DFT results

BiInCuAu in P3m1, #156
functional: DFT (PBEsol)
wavenumber of the lowest-lying optical phonon at the Brillouin zone centre (negative if imaginary): 79.17 cm-1

calcite-type InBO3, (0001) biaxial strain, ε = -0.5%
functional: r2SCAN+rVV10
calculated band-gap energy: 3.6 eV
expt.: unstrained InBO3 (R-3c): band gap = 5.4 eV (powder)